formula  space group  case  theory  remark  result  measured
TaW intermetallic  Cmmm  -  HSE06  -  DOS within ~0.2 eV of E<sub>F</sub> 0.609 states/eV per atom; mean Fermi velocity ⟨v<sub>F</sub>⟩ 7.837 10⁵ m/s  -
PdNi<sub>2</sub>InSb (palladium nickel indium antimonide)  P3m1  -  HSE06  -  lowest optical phonon frequency at Γ (imaginary shown as negative) 89.64 1/cm  -
Pt<sub>5</sub>InP (platinum indium phosphide)  P4/mmm  -  r2SCAN  -  formation enthalpy -0.51 eV/atom  -
InBiSb2O6  Pc  -  SevenNet-l3i5 (machine-learned potential)  -  bulk modulus 20 GPa  -
Fe<sub>5</sub>Ga intermetallic  Cmmm  +1.6% biaxial strain in the (001) plane, other dimensions held  LDA  -  calculated bandgap energy 0.00 eV  -
Pb<sub>3</sub>SnS<sub>3</sub>Se  R3m  -  PBEsol  -  lowest optical phonon frequency at Γ (imaginary shown as negative) 29.63 1/cm  -
theta-TaN  -  -1.5% biaxial strain in the (10-10) plane  HSE06  -  lowest optical phonon frequency at Γ (imaginary shown as negative) 555.0 1/cm  -
PbSe<sub>2</sub> (lead selenide)  I4/mcm  -  PET-MAD-S 1.6 (machine-learned potential)  -  cell volume per atom 27.4 A^3/atom  -
TaTi4VC3  P3m1  -  HSE06  -  DOS within ~0.2 eV of E<sub>F</sub> 0.370 states/eV per atom; spin polarization around the Fermi energy 19.97 %; largest on-site spin moment 0.466 μB  -
Ga<sub>4</sub>AlAs<sub>3</sub>N<sub>2</sub>  C2  at 4 GPa  PBEsol  -  cell volume per atom 16.5 A^3/atom  -
SrBaZnN2  I4mm  -  MS1  -  calculated direct band gap 1.093 eV  -
ScRuNiIn intermetallic  F-43m  -  PET-OMat-S (machine-learned potential)  -  formation enthalpy -0.36 eV/atom  -
RbNaAg2Te2  P-3m1  -  r2SCAN  -  cell volume per atom 29.8 A^3/atom  -
Fr2Cs3NaH6  Cm  -  PET-MAD-S 1.6+D3(BJ) (machine-learned potential)  -  lowest optical phonon frequency at Γ (imaginary shown as negative) -98.82 1/cm  -
Al<sub>3</sub>As<sub>2</sub>Bi  Imm2  -  MACE-MPA-0+D3(BJ) (machine-learned potential)  -  bulk modulus 70 GPa  -
CdHgTe<sub>2</sub> (cadmium mercury telluride)  Pmn2<sub>1</sub>  -  r2SCAN  -  cell volume per atom 37.3 A^3/atom  -
SnGe<sub>3</sub>S<sub>4</sub>  Pm  +1.2% biaxial strain in the (001) plane  rVV10  -  calculated direct band gap 1.300 eV  Ge0.75Sn0.25S (Pnma): smallest direct gap 1.43 eV (nanostructure, diffuse reflectance)
KGeO<sub>6</sub>I  P312  +1.2% uniaxial strain along [1-100]  r2SCAN  without LO-TO splitting  highest-frequency Γ mode without LO–TO splitting 716 1/cm  -
Rb2KAu3Bi2  R-3m  at 2 GPa  HSE06  -  calculated direct band gap 1.601 eV  -
ZrTiS<sub>4</sub>Br<sub>3</sub>Cl  P1  -  vdW-DF-C09  -  cell volume per atom 23.8 A^3/atom  -
Ni2In  Fd-3m  -  HSE06  -  lowest optical phonon frequency at Γ (imaginary shown as negative) 84.25 1/cm  -
Sc2CSe  P63/mmc  -  HSE06  -  cell volume per atom 16.3 A^3/atom  -
Zr<sub>2</sub>MoAu intermetallic  Fm-3m  -  r2SCAN  -  lowest optical phonon frequency at Γ (imaginary shown as negative) 124.7 1/cm  -
Cl  P2<sub>1</sub>/c  at 1.5 GPa  LDA  -  lowest optical phonon frequency at Γ (imaginary shown as negative) 70.38 1/cm  -
ZrAl intermetallic  Pnma  -  HSE06  -  cell volume per atom 19.3 A^3/atom  -
W<sub>2</sub>CuCS<sub>2</sub>  P3m1  -  LDA  doubtful: it includes the strain energy of another functional's geometry  formation enthalpy -0.27 eV/atom  -
Mg<sub>2</sub>ZnCd<sub>3</sub>Se<sub>4</sub>Te<sub>2</sub>  Cm  -  r2SCAN  -  formation enthalpy -0.86 eV/atom  -
TaNbMoRh intermetallic  P4mm  -  vdW-DF3-opt2  -  formation enthalpy -0.30 eV/atom  -
InGaAlN3  P63mc  -  PBEsol  without LO-TO splitting  highest-frequency Γ mode without LO–TO splitting 772 1/cm  -
YHSeS  Pm  -  vdW-DF3-opt1  -  hole effective mass m<sub>h</sub>* harmonically averaged over directions 0.549 m_0; polycrystalline shear modulus in the Voigt-Reuss-Hill approximation 17.23 GPa; E<sub>Hill</sub> 43.11 GPa; highest Γ-point phonon frequency of the simulation cell 2502 1/cm; isotropic Poisson ratio (VRH) 0.251  -
WTiC2  P-6  -  MS-PBEl  -  DOS within ~0.4 eV of E<sub>F</sub> 0.574 states/eV per atom  -
NbWMo<sub>2</sub> intermetallic  P4/mmm  -  mBEEF  -  cell volume per atom 15.8 A^3/atom  -